Benchmark for RbCuC2 (P42/mmc)

Highest zone-center phonon (calculated without LO-TO splitting)
- calculated, r²SCAN: 1992 cm⁻¹
- experiment: 1949 cm⁻¹ (powder, FT-Raman)